Calculated properties

VPbO3Cl in Pnma, r2SCAN+rVV10 optimized structure by evGW0 => computed energy gap 4.1 eV; vs experiment: band gap = 2.25 eV (powder, diffuse reflectance)
rubidium iron molybdate (RbFeMo2O8) in P-3m1 by LDA => E_form -2.1 eV/atom